Calculated properties

G0W0 with spin-orbit coupling predicts that Cs<sub>3</sub>RbKI<sub>5</sub> (P4mm) has a computed band gap E<sub>g</sub> of 5.90 eV.
r²SCAN predicts that Y2H3O (P-4m2) has a D<sub>calc</sub> of 4.44 g/cc, an energy relative to competing phases of 86 meV per atom, a cohesive energy E<sub>c</sub> of 4.58 eV per atom and an electronic DOS g(E<sub>F</sub>) of 0.38 per eV per atom.
r²SCAN predicts that ZnBe<sub>2</sub>S<sub>3</sub> (Cmc2<sub>1</sub>) has a formation energy per atom of -1.13 eV per atom.
the Bethe-Salpeter equation (on r2SCAN's bands) gives ordered Na<sub>0.5</sub>Li<sub>1.5</sub>S (Pmc2<sub>1</sub>) an E<sub>b</sub>^BSE (lowest singlet exciton) of 0.396 eV and an offset above S<sub>1</sub> of the lowest singlet exciton that is not optically dark of 0.000 meV.
RPBE against the same mixture gives CuZr3Te6 (P31m) (compare: mixture) a ΔE<sub>RPBE</sub> vs. competing-phase mixture of 38 meV per atom.
GGA-PBEsol gives NaSrAu<sub>2</sub> (Fm-3m) a net spin moment of 0.00 μB per atom.
r2SCAN+rVV10 predicts that WS<sub>4</sub> (Pmmm) has a volume of 30.5 Å³/atom.
r2SCAN, from the optical spectrum gives Ca<sub>4</sub>Pt<sub>3</sub> (P4/mmm) a plasma frequency of the Drude term of 2.72 eV.
the Bethe-Salpeter equation (on r2SCAN's bands) gives SnGeF4 (P21) an E<sub>b</sub>^BSE (lowest singlet exciton) of 0.904 eV, an energy separation from S<sub>1</sub> to the first bright excitonic state of 0.000 meV, an offset above S<sub>1</sub> of the lowest singlet exciton that is not optically dark of 0.000 meV, a total oscillator strength of the lowest bright exciton of 5.50 per nm³, a f<sub>osc</sub> (first bright exciton, optimal polarization) of 16.5 per nm³ and a singlet–triplet exchange splitting of the lowest exciton of 993.3 meV.
r²SCAN gives LiW<sub>2</sub>O<sub>6</sub> (Immm) a D<sub>calc</sub> of 7.59 g/cc, an energy relative to competing phases of 5 meV per atom, a cohesive energy E<sub>c</sub> of 6.17 eV per atom and an electronic DOS g(E<sub>F</sub>) of 0.16 per eV per atom.
r2SCAN+rVV10 gives Sn<sub>4</sub>Bi<sub>3</sub> (R-3m) a net spin moment of 0.00 μB per atom.
r²SCAN gives Na<sub>3</sub>Li<sub>5</sub>Si<sub>2</sub>O<sub>8</sub> (Cc) a D<sub>calc</sub> of 2.50 g/cc, an energy relative to competing phases of 22 meV per atom and a cohesive energy E<sub>c</sub> of 4.85 eV per atom.
GGA-PBEsol gives ordered Mg<sub>0.5</sub>Zn<sub>0.5</sub>Ag (Fm-3m) an electron–phonon coupling constant times mean square phonon energy of 65 meV² and an ω<sub>log</sub> of 10.4 meV.
r2SCAN+rVV10 gives CaCd2Sb2 (P-3m1) a Debye average elastic wave velocity (v<sub>m</sub>) of 2.19 km s⁻¹, a max. P-wave velocity V<sub>P</sub> over all directions of 3.86 km s⁻¹, a min. single-crystal sound speed (all directions) of 1.73 km s⁻¹, a polycrystalline acoustic impedance of 21.5 MRayl and a Cahill's glass limit of the phonon thermal conductivity at 300 K of 0.44 W/(m·K).
r²SCAN predicts that Mg<sub>3</sub>Pt<sub>2</sub>AuH<sub>3</sub> (Pmmm) has a formation energy per atom of -0.47 eV per atom.
r2SCAN+D4 gives CdSbBr<sub>2</sub> (P-3m1) a net spin moment of 0.00 μB per atom.
HSE predicts that PbTe (P6<sub>3</sub>/mmc) has a computed band gap E<sub>g</sub> of 0.94 eV. As measured, PbTe (cubic, Fm-3m) has a band gap of 0.31 eV (298 K).
r2SCAN+rVV10 predicts that Cs<sub>2</sub>PdTeSe (Imm2) has a volume of 34.8 Å³/atom.
r²SCAN gives KCaBN2 (I4mm) a D<sub>calc</sub> of 2.49 g/cc and a cohesive energy E<sub>c</sub> of 4.68 eV per atom.
r2SCAN+rVV10 gives LaVO<sub>4</sub> (P2<sub>1</sub>/c) a volume of 13.8 Å³/atom. As measured, it has a volume of 13.91 Å³/atom (diffraction).
r²SCAN gives BaSbO<sub>3</sub> (Fm-3m) a larger of the average electron and hole effective masses of 0.62 m₀.
r2SCAN+rVV10 predicts that I<sub>2</sub>O<sub>5</sub> (P2<sub>1</sub>/c) has a D<sub>calc</sub> of 5.30 g/cc, an energy relative to competing phases of -59 meV per atom and a cohesive energy E<sub>c</sub> of 2.74 eV per atom. Experimentally, it has a density of 4.98 g/cm³ (298 K).
r2SCAN+rVV10 gives Li<sub>2</sub>PbS<sub>2</sub> (P-3m1) a D<sub>calc</sub> of 4.74 g/cc, an energy relative to competing phases of 31 meV per atom and a cohesive energy E<sub>c</sub> of 3.64 eV per atom.
DD-r2SCANH with spin-orbit coupling predicts that KPb<sub>2</sub>Ta<sub>3</sub>O<sub>10</sub> (P4/mmm) has a computed band gap E<sub>g</sub> of 3.89 eV.